Calculated properties

crystal  symmetry  system  method  remark  result  lab value
La2ScPd4Ga3  P-4m2  -  r2SCAN  -  number of electrons in occupied 5d states per La atom 2.0; DOS-weighted average of E − EF over occupied La 5d states -2.25 eV; number of electrons in occupied 4f states per La atom 0.2; DOS-weighted average of E − EF over occupied La 4f states -1.89 eV; number of electrons in occupied 3d states per Sc atom 1.7; DOS-weighted average of E − EF over occupied Sc 3d states -2.03 eV  -
Na5PS4F2  Amm2  -  r2SCAN  -  distance between the nearest phosphorus and sulfur atoms 2.05 angstrom; distance between the nearest sodium and fluorine atoms 2.21 angstrom  -
Cs3Sn2I4Cl3  Imm2  -  r²SCAN+rVV10  -  iodine 5p band centre (filled states only, valence band top at zero) -2.72 eV; number of electrons in occupied 3p states per Cl atom 5.6; chlorine 3p band centre (filled states only, valence band top at zero) -3.76 eV  -
Sc4Ir2PdGa  R-3m  -  r2SCAN  -  interband imaginary permittivity ε″ at 3 eV 8.2; interband imaginary permittivity ε″ at 5 eV 14  -
Ba2AgAu6Ga  R-3m  -  r2SCAN  -  interband imaginary permittivity ε″ at 3 eV 5.9; interband imaginary permittivity ε″ at 5 eV 4.6  -
Cs2MnVBr6  Fm-3m  -  r²SCAN+U+rVV10  -  number of electrons in occupied 4p states per Br atom 5.6; bromine 4p band centre (filled states only, valence band top at zero) -2.53 eV  -
ScHfAs2  I41/amd  -  r2SCAN  -  DOS at EF with SOC 0.38 per eV per atom  -
AgVAsO6  C2/c  -  r2SCAN  -  shear modulus 49.7 GPa; Young's modulus 130 GPa; ν 0.30; mass density 5.44 g/cm^3; K 92.1 GPa; universal elastic anisotropy (AU) 1.4  -
Y5O4(TeO3)2Br3  C2/m  -  r2SCAN  -  distance between the nearest tellurium and oxygen atoms 1.83 angstrom; distance between the nearest yttrium and oxygen atoms 2.14 angstrom; distance between the nearest yttrium and bromine atoms 3.04 angstrom  -
ScHf2TaC4  P2/m  -  r2SCAN  -  DOS at EF with SOC 0.13 per eV per atom; E_coh with spin-orbit coupling 7.69 eV atom⁻¹  -
Ho5Au2Sb  I4/mcm  -  r2SCAN  -  plasma frequency 2.26 eV; rms electron group velocity at EF 2.57 ×10⁵ m/s; ρλ 26.8 ×10⁻¹⁶ Ω m²; plasma frequency along the direction where it is lowest 2.04 eV; largest principal plasma frequency 2.64 eV; ρ × λ (best axis) 21.2 ×10⁻¹⁶ Ω m²  -
C12H14AgN3O3S  Pc  -  r²SCAN+rVV10  -  atomic volume 9.4 Å³/atom  -
VPd5  Cmmm  -  r2SCAN  -  average Bader charge of V 1.31 e; average Bader charge of Pd -0.26 e  -
AlTe  C2/m  -  r²SCAN+rVV10  -  computed Eg 1.20 eV  -
Sr2CaIrO6  I4/m  -  r2SCAN  -  E_hull 13 meV atom⁻¹; crystal binding energy relative to isolated atoms 5.34 eV atom⁻¹; mass density 6.09 g/cm^3; formation energy per atom including spin-orbit coupling -2.362 eV atom⁻¹  -
In5GaS7  P21/m  -  r2SCAN  -  mean Bader basin volume V_Bader of In 17.6 Å³; mean Bader basin volume V_Bader of Ga 22.0 Å³; mean Bader basin volume V_Bader of S 26.9 Å³  -
La2Ir3PdSb4  P-4m2  121Sb Mössbauer effect  r2SCAN  -  ⟨δ⟩ relative to InSb 2.17 mm/s  -
Ti3Fe8Sn  R3m  -  r2SCAN  metallic, and in good metals electrons carry most of the heat  bulk modulus divided by modulus of rigidity 1.62; speed of sound (longitudinal) 5.91 km s⁻¹; shear sound velocity 3.44 km s⁻¹; average speed of sound 3.82 km s⁻¹; Debye temperature θD 476 K; theoretical minimum κL 1.2 W/(m·K)  -
Li2ZnI4  Pnma  -  r²SCAN+rVV10  -  atomic volume 31.0 Å³/atom  volume = 31.79 Å³/atom (diffraction)
Pb3ZrTi2O9  Cm  -  r2SCAN  -  incompressibility 87 GPa  -
P4S10  P-1  -  r²SCAN+rVV10  -  C44 6.0 GPa; C55 5.2 GPa; C66 6.4 GPa; C14 1.9 GPa; C15 1.8 GPa; C16 1.3 GPa  -
HfMo5  Cmmm  -  r2SCAN  -  DOS at EF with SOC 0.55 per eV per atom  -
Ba2CaIr  Immm  -  r²SCAN+rVV10  -  incompressibility 16 GPa  -
Tc4Si7  P-4c2  -  r2SCAN  -  electron effective mass mn* (density of states) 3.8 mₑ; effective density of states in the conduction band at 300 K 1.8e+20 cm⁻³; gap to the next-higher conduction band 0.00 eV; effective mass of a hole (m*h) 0.99 mₑ; mdh* 1.1 mₑ; hole effective density of states (Nv) at 300 K 2.9e+19 cm⁻³  -
Ca3La2Pd2  C2/m  -  r2SCAN  -  atomic volume 31.4 Å³/atom  -
Ca4Cu3Zn2P5  P63/mmc  -  HSE06  -  computed Eg 0.59 eV  -
Ag3OsI2Br6  C2/m  189Os Mössbauer effect  r²SCAN+rVV10  -  Os IS (vs. 189Ir source) 0.91 mm/s  -
Nb2VTe4Se2  P3m1  -  r²SCAN+rVV10  -  absolute local spin moment on Nb including SOC 0.51 μB; absolute local spin moment on V including SOC 1.38 μB; absolute local spin moment on Se including SOC 0.15 μB; net spin moment with SOC 2.75 μB per formula unit  -
MoPd12Sn3  P4/mmm  -  r2SCAN  -  plasma frequency 2.47 eV; rms electron group velocity at EF 3.34 ×10⁵ m/s; ρλ 29.2 ×10⁻¹⁶ Ω m²; plasma frequency along the direction where it is lowest 1.82 eV; largest principal plasma frequency 2.73 eV; ρ × λ (best axis) 23.9 ×10⁻¹⁶ Ω m²  -
CoRuZnSn  F-43m  -  r2SCAN  metallic, and in good metals electrons carry most of the heat  bulk modulus divided by modulus of rigidity 2.11; speed of sound (longitudinal) 5.16 km s⁻¹; shear sound velocity 2.78 km s⁻¹; average speed of sound 3.10 km s⁻¹; Debye temperature θD 380 K; theoretical minimum κL 1.0 W/(m·K)  -
ZrPd7Al2  I4/mmm  -  r2SCAN  -  unscreened free-electron (Drude) plasma energy 3.46 eV; lowest principal unscreened plasma frequency 2.19 eV; lowest bulk plasmon energy 8.94 eV; solar absorptivity of the opaque material 42 %; T_vis of a 10 nm film 14 %; hyperbolic window width 0.00 eV  -
La2RuSi  Amm2  -  r2SCAN  -  shear modulus 16.9 GPa; Young's modulus 46.4 GPa; ν 0.37; mass density 6.70 g/cm^3; K 56.0 GPa; universal elastic anisotropy (AU) 1.7  -